* Ag2CdSiS4 [Pmn21, no. 31], Sb incorporated on the Cd sublattice, 1 of 4 replaced: vdW-DF2 (remark: doubtful) theoretical width of the largest electronic gap close to EF 0.606 eV; vs experiment: undoped Ag2CdSiS4 (Pmn21): band gap = 2.56 eV (powder, diffuse reflectance)